First-principles data

When B1 LiBr is calculated with SCAN, the V/N is 20.4 A^3/atom. In the lab, it shows a volume of 20.81 Å³/atom (diffraction).
We ran SCAN on Na2ZnGe2Se6 in I4/mcm and found that its cell length a is 7.825 Å and its cell parameter along the c axis is 18.796 Å. As measured, it has a = 7.757, c = 18.734 Å (293 K, diffraction).
When RbSn2Br5 in I4/mcm is calculated with HSE06 hybrid DFT, the theoretical energy gap is 3.15 eV. As measured, it has an optical gap of 3.2 eV (powder, optical spectroscopy).
We ran PET-OMat (a learned potential that was trained on PBE), at its own relaxed structure and not DFT's on NdPt2 in Fd-3m and found that its enthalpy of formation is -1.05 eV/atom. As measured, it has a formation enthalpy of -293.8 kJ/mol (powder, direct synthesis calorimetry).
When rock-salt NaBr is calculated with r²SCAN0, the theoretical energy gap is 6.57 eV. Experiment gives it a band gap of 7.1 eV.
We ran DFT (PBEsol) on Dy4GaSbS9 in Aea2 and found that its V/N is 21.0 A^3/atom. When Dy4GaSbS9 (Aea2) is measured, the volume is 21.73 Å³/atom (293 K, diffraction).
We ran DFT (PBE) on Na2SO3 in P-3 and found that its cell length a is 5.535 Å and its cell parameter along the c axis is 6.248 Å. In experiments on Na2SO3 (P-3), a = 5.459, c = 6.179 Å (single crystal, X-ray diffraction).
We ran PBE+D3 on Fe2TiO4 in Imma (remark: D3 may have made this false; in the model cell's axes, which needn't be the real crystal's) and found that its elastic constant C11 is 208 GPa, its elastic constant C12 is 125 GPa, its elastic constant C13 is 139 GPa, its elastic constant C33 is 221 GPa, its elastic constant C44 is 38.0 GPa and its elastic constant C66 is 25.3 GPa.
We ran vdW-DF-cx on langasite-type Ca3Ga3TaSi2O14 and found that its cell length a is 8.096 Å and its cell parameter along the c axis is 4.988 Å. When it is measured, a = 8.098, c = 4.977 Å (single crystal, 100 K, single-crystal X-ray diffraction).
We ran HSE06+D3 on Ba2TbNbO6 in I4/m and found that its cell length a is 5.904 Å and its cell parameter along the c axis is 8.436 Å. Experimentally, it has a = 5.984, c = 8.482 Å (diffraction).
We ran RPBE on NaSmP2S6 in P2_1/c (remark: 4f levels left out) and found that its theoretical energy gap is 2.70 eV.
When TiCoSn in F-43m is calculated with vdW-DF3-opt2, the V/N is 17.1 A^3/atom. As measured, it has a volume of 18.08 Å³/atom (diffraction).